First-principles data

Calculations on Y$_{2}$Pd$_{2}$Pb [#127] with r²SCAN yield a cell parameter a of 7.784 Å, a unit-cell parameter c of 3.715 Å, a theoretical density of 8.822 g/cc, a mean NN distance of 2.872 Å, a shortest Pd–neighbor distance in the first coordination shell of 2.746 Å and a maximum distance from Pd to its first-shell neighbors of 3.078 Å. Experiment gives it a = 7.726, c = 3.678 Å (diffraction).
Calculations on VTaO$_{4}$ [#109] (-1% biaxial strain in the (001) plane) with PBEsol yield a cell parameter a of 6.560 Å, a unit-cell parameter c of 5.993 Å, a theoretical density of 7.620 g/cc, a mean NN distance of 1.958 Å, a shortest V–neighbor distance in the first coordination shell of 1.940 Å and a maximum distance from V to its first-shell neighbors of 2.008 Å.
With PBEsol, we obtain for 27R-SiC [R3m] (-0.8% uniaxial strain along [1-100]) a cell parameter a of 3.063 Å, a unit-cell parameter c of 68.08 Å, a theoretical density of 3.234 g/cc, a mean NN distance of 1.878 Å, a shortest Si–neighbor distance in the first coordination shell of 1.877 Å and a maximum distance from Si to its first-shell neighbors of 1.894 Å. Experimentally, unstrained SiC (27R, R3m) has a = 3.08, c = 68 Å and a density of 3.21 g/cm³.
With PBE+D3(BJ), we obtain for ordered GaSe$_{0.875}$S$_{0.125}$ [#8] a cell parameter a of 32.28 Å, a b-axis lattice constant of 3.751 Å, a unit-cell parameter c of 6.493 Å, a theoretical density of 4.926 g/cc, a mean NN distance of 2.441 Å and a conventional-cell β of 101.6 °.